We ran r2SCAN on the (10-1) facet of Pb<sub>2</sub>YSbO<sub>6</sub> [C2/c] and found that its E<sub>surf</sub> is 0.8 J/m^2.
When Li<sub>3</sub>AuO<sub>3</sub> [P4<sub>2</sub>/mnm] is calculated with r2SCAN, the maximum phonon frequency ω<sub>max</sub> at the Gamma point (no NAC) is 651 cm^-1, the scattering efficiency S of the strongest band at Raman shifts from 700 to 1400 cm⁻¹ is 0.0 10⁻⁹ per cm and steradian and the combined scattering efficiency of all Raman peaks from 700 to 1400 cm⁻¹ (longitudinal optical phonons omitted) is 0.0 10⁻⁹ per cm and steradian.
When TmTaC<sub>2</sub> [R-3m] is calculated with r2SCAN, the plasma frequency anisotropy ω<sub>p</sub>,mid/ω<sub>p</sub>,max along the principal axes is 0.98, the solar-weighted absorptance of a planar surface is 50 %, the T<sub>vis</sub> (daylight, 200 nm thick film) is 0.00 %, the localised surface plasmon Q factor (−ε<sub>1</sub>/ε<sub>2</sub>) for 555 nm light is 0.00, the optical reflectivity at a wavelength of 555 nm is 47 % and the absolute reflectance anisotropy between polarizations at 555 nm is 6 points.
We ran r2SCAN+U on the (110) facet of Cr<sub>2</sub>TiO<sub>5</sub> [Cmcm] and found that its E<sub>surf</sub> is 1.1 J/m^2.
We ran r2SCAN+U on SrNd<sub>3</sub>Ni<sub>2</sub>O<sub>8</sub> [Amm2] (remark: without LO-TO splitting) and found that its highest phonon wavenumber at q = 0 (without LO–TO splitting) is 721 cm^-1.
When Hg<sub>3</sub>ZrSe<sub>2</sub>Cl<sub>6</sub> [P2<sub>1</sub>/c] is calculated with r2SCAN+rVV10, the atomic volume is 27 Å³ per atom. As measured, Hg3ZrSe2Cl6 (P21/c) has a volume of 27.17 Å³/atom (diffraction).
When Ba4VN4 [P-1] is calculated with r2SCAN+rVV10, the heat of formation is -1.1 eV/atom.
When Mg<sub>2</sub>Ge<sub>3</sub>O<sub>8</sub> [C2/m] is calculated with HSE06, the calculated direct band gap is 5.66 eV, the density ρ is 4.88 g/cm³ and the signed distance to the hull of all other phases (positive above) is 31 meV/atom.
When the (102) facet of BeAl<sub>2</sub>SiN<sub>4</sub> [I-42m] is calculated with r2SCAN+rVV10, the ionization potential (IP) is 5.4 eV.
When Ag<sub>2</sub>HgSiS<sub>4</sub> [I-42m] is calculated with r2SCAN+rVV10, the atomic volume is 22 Å³ per atom.
We ran r2SCAN, for the best-conducting or the mean polarisation on Ca<sub>3</sub>Zn<sub>3</sub>Ga<sub>2</sub> [Cmcm] (remark: above a zero of ε1 at 1.48 eV that is too damped to count) and found that its lowest plasmon energy (best-conducting or mean polarization) is 12.40 eV.
We ran r2SCANh on Ti<sub>3</sub>SnO<sub>8</sub> [P2/m] and found that its calculated band-gap energy is 3.2 eV.
We ran r2SCAN+rVV10 on In<sub>2</sub>As<sub>2</sub>Te<sub>5</sub> [P-3m1] and found that its total magnetic moment per atom is 0.0 μ_B/atom.
When BaCu<sub>2</sub>As<sub>2</sub> [I4/mmm] is calculated with r2SCAN+rVV10, the a-axis plasma frequency is 4.65 eV, the ω<sub>p</sub>,b is 4.65 eV, the plasma frequency along the c axis is 3.23 eV and the intraband plasma frequency maximised over crystal directions is 4.65 eV.
When MnGaAl2 [P42/mnm] is calculated with r2SCAN, the atomic volume is 16 Å³ per atom.
We ran HSE06 on β-lithium gallate and found that its calculated direct band gap is 5.09 eV, its density ρ is 4.18 g/cm³ and its signed distance to the hull of all other phases (positive above) is -100 meV/atom. Experiment gives it a band gap of 5.6 eV (orthorhombic) and a density of 4.19 g/cm³ (orthorhombic, class 2mm).
When In<sub>3</sub>AlP<sub>4</sub> [I-42m] is calculated with r2SCAN, the heat of formation is -0.5 eV/atom.
When Tc<sub>2</sub>CoSn<sub>3</sub> [Cmmm] is calculated with r2SCAN, the largest site-resolved magnetic moment is 1.48 μB, the μ_0M_s is 0.00 T, the abs(P(E<sub>F</sub>)) is 0.00 % and the energy change from FM to the most stable non-FM ordering is -80 meV per magnetic atom.
When wolframite-type manganese molybdate [P2/c] is calculated with Boltzmann equation in the hybrid HSE06 (remark: without scattering by spins), the HSE06 anisotropy ratio (max/min) of the lattice thermal conductivity at room temperature is 3.06, the smallest principal value of the lattice thermal conductivity tensor at room temperature (HSE06) is 1.56 W m-1 K-1 and the average lattice thermal conductivity at room temperature from the Boltzmann transport equation (HSE06) is 3.10 W m-1 K-1.
We ran r2SCAN+rVV10 on SnSe<sub>3</sub> [P2<sub>1</sub>/m] and found that its a-axis plasma frequency is 1.45 eV, its ω<sub>p</sub>,b is 1.53 eV, its plasma frequency along the c axis is 0.97 eV and its intraband plasma frequency maximised over crystal directions is 1.53 eV.
When PdGeF6 [R-3] is calculated with r2SCAN, the density ρ is 4.87 g/cm³, the signed distance to the hull of all other phases (positive above) is -86 meV/atom and the E<sub>coh</sub> is 3.85 eV/atom.
We ran r2SCAN's bands fitted to HSE06's (with spin-orbit coupling) on CuMg2GaTe4 [I-42m] and found that its bandgap of the input band structure (HSE06 with SOC) is 1.67 eV.
When Be<sub>4</sub>Se<sub>3</sub>S [P-4m2] is calculated with r2SCAN+rVV10, the calculated direct band gap is 3.06 eV.
When MgZnS2 [P-4m2] is calculated with G0W0 with spin-orbit coupling, the calculated band-gap energy is 4.5 eV.